Simulation summary

tetragonal PbSnF8 (I-4m2, tetragonal); HSE; calculated energy band gap: 4.13 eV
ThAuGe (P63/mmc); r2SCAN+rVV10; density: 12.23 g/cc; energy above the convex hull of competing phases: 10 meV per atom; cohesive energy per atom: 5.55 eV/atom; electronic DOS g(EF): 0.80 per eV per atom
tetragonal Ba4Sb2Te (I-42d, tetragonal); the study of doping limits (r2SCAN+rVV10, against HSE06's band edges); Fermi-level limit for hole doping, measured upward from the top of the valence band: 0.01 eV; E_CBM − E_pin for n-type doping: 0.25 eV
orthorhombic RbPbBiF6 (Cmcm, orthorhombic); r²SCAN; E_form: -2.67 eV/atom
Si–35% Ge alloy with aluminum doping of 10^20.2 cm⁻³, grown at 600 °C under a hydrogen partial pressure of 10^−1 bar and post-annealed at 300 °C; VASP (PBEsol with hybrid band edges); base-10 logarithm of the hole concentration per cm³: 20.12; supersaturation expressed as a chemical potential difference: 0.535 eV
BaNiRuP2 (P4/nmm), (001) surface, no spin; r2SCAN+rVV10; surface energy: 0.97 J/m2
RbCuCl2 (R-3m); DD-r2SCANH with spin-orbit coupling; excess of the smallest direct bandgap over the fundamental bandgap at the DD-r2SCANH level: 0.30 eV
orthorhombic BiZr2F11 (Pba2, orthorhombic); BEEF-vdW; volume per atom: 15.7 Å³/atom
triclinic RaUO4(01-1) surface (P-1, triclinic); r2SCAN+rVV10; ionization potential: 4.89 eV
tetragonal YOCl (P4/nmm); r2SCAN+D4; density: 4.64 g/cc
tetragonal NpOSe (P4/nmm, tetragonal); r²SCAN (remark: the magnetic order is undecided); max. atomic moment: 2.74 μB; magnetic polarization J: 0.66 T; absolute DOS spin polarization at EF: 92 %; energy change from FM to the most stable non-FM ordering: 3 meV per magnetic atom
tetragonal IrBe2B2 (I4/mmm, tetragonal); GGA-PBE; volume per atom: 8.5 Å³/atom
crystal of silicon grown at 425 °C with boron impurities at a density of 10^19.45 cm⁻³; VASP (PBEsol with hybrid band edges); base-10 logarithm of the hole concentration per cm³: 19.45; acceptor ionization energy: 0.0274 eV; supersaturation expressed as a chemical potential difference: 0.567 eV
orthorhombic CrOBr (chromium oxide bromide) (Pmmn, orthorhombic), compare: mixture; LDA; LDA equilibrium volume: 16.27 Å³/atom; formation energy in the local density approximation: -1.429 eV/atom; maximum local magnetic moment (LDA): 2.33 μB [expt.: volume 17.40 Å³/atom (diffraction)]
tetragonal Ba2ScO3I (P4/nmm, tetragonal); HSE06+D3; magnetization M: 0.00 μB/atom
hexagonal TlZr3N2 (P63/mmc, hexagonal); r2SCAN+rVV10; magnetization M: 0.00 μB/atom